KCuTe (11$\bar{2}$0) (P6$_3$/mmc, #194), thickness t = 8.8 Å; HSE12s; calculated band gap: 2.57 eV
niobium ditelluride (NbTe$_2$) (P$\bar{6}$m2, #187), sheet, thickness 1 layer; HSE06+D3(BJ); calculated band gap: 0.00 eV [measured: bulk NbTe2 (C2/m): band gap = 0 eV (a metal, no gap)]
thorium nitride chloride (ThNCl) (P4/nmm, #129), (101) face, thickness t = 10.5 Å; r2SCAN+D3(BJ)-ATM; calculated band gap: 3.10 eV [measured: bulk ThNCl (P4/nmm): band gap = 3.79 eV (UV-vis diffuse reflectance)]
ordered Sn$_{0.25}$Ge$_{0.75}$ (001) (Cmcm, #63), film thickness: 8.3 Å, termination: H; PBEsol+D3(BJ); calculated band gap: 0.79 eV
Ti2SiAsTe2 (P-4m2), sheet, 2 layers; LDA; calculated band gap: 0.00 eV
La2RuSi (R3m), (11-20) surface, 8.4 Å film; HSE06; calculated band gap: 0.00 eV
Cs2CeCl6 (P-3m1); N12-SX; calculated band gap: 3.97 eV
CaYCu$_2$Ge$_2$ (11$\bar{2}$0) (P$\bar{3}$m1, #164), thickness t = 6.3 Å; HISS; calculated band gap: 0.00 eV